r2SCAN+U run on NiMo2O7 (R-3, No. 148) finished: volume = 18.0 Å³ per atom
r2SCAN+rVV10 run on RbCdHfF7 (Cmcm, No. 63) finished: volume = 15.8 Å³ per atom
r²SCAN run on BeGaAlO4 (R3m, No. 160) finished: volume = 8.9 Å³ per atom
rev-vdW-DF2 run on SbAsF8 (P1, No. 1) finished: volume = 16.3 Å³ per atom [observed: SbAsF8 (P21/m): volume = 15.48 Å³/atom (diffraction)]
r²SCAN run on CsRb2Au7 (Amm2, No. 38) finished: volume = 28.0 Å³ per atom
GGA-PBE run on KNO3 (R3m, No. 160) finished: volume = 16.8 Å³ per atom [observed: volume = 15.53 Å³/atom (298 K, diffraction)]
r²SCAN run on LaAuS2 (P2_1/c, No. 14) finished: volume = 27.2 Å³ per atom
HSE run on Zn2HfTiN4 (Pc) finished: volume = 11.4 Å³ per atom
r²SCAN run on W5C4 (R-3m, No. 166) finished: volume = 11.1 Å³ per atom
r²SCAN run on Li2Ag7Al3 (I4/mmm, No. 139) finished: volume = 15.9 Å³ per atom
r²SCAN run on CaBe3O4 (Ama2) finished: volume = 9.6 Å³ per atom
r²SCAN run on LaMg2 (P6_3/mmc, No. 194) finished: volume = 28.4 Å³ per atom [observed: LaMg2 (Fd-3m): volume = 28.14 Å³/atom (diffraction)]
r2SCAN+rVV10 run on Tl3AuTeO5 (P-1, No. 2) finished: volume = 17.1 Å³ per atom
r²SCAN run on KNb3O6 (Immm, No. 71) finished: volume = 12.5 Å³ per atom
r²SCAN run on HoZn3 (Cmcm), no spin finished: volume = 18.0 Å³ per atom [observed: HoZn3 (Pnma): volume = 18.45 Å³/atom (diffraction)]
HSE run on Pb2TiSnO6 (R3m, No. 160) finished: volume = 13.0 Å³ per atom
r²SCAN run on TaH2 (Fm-3m, No. 225) finished: volume = 7.7 Å³ per atom
r²SCAN run on MnTcSb2O6 (R3, No. 146) finished: volume = 16.3 Å³ per atom
r²SCAN run on Ba2ZnI4F2 (P-4m2, No. 115) finished: volume = 33.8 Å³ per atom
GGA-PBE run on CsCuBeCl4 (I-4) finished: volume = 29.8 Å³ per atom
r²SCAN run on V6PtSi (Pm-3, No. 200) finished: volume = 13.3 Å³ per atom
r2SCAN+U run on SrMo2O4 (Cmcm) finished: volume = 12.7 Å³ per atom
GGA-PBE run on Cs2TiF6 (P-3m1, No. 164) finished: volume = 20.0 Å³ per atom [observed: volume = 18.59 Å³/atom (295 K, diffraction)]
GGA-PBE run on ThPd (Pnma, No. 62) finished: volume = 24.6 Å³ per atom [observed: volume = 24.25 Å³/atom (diffraction)]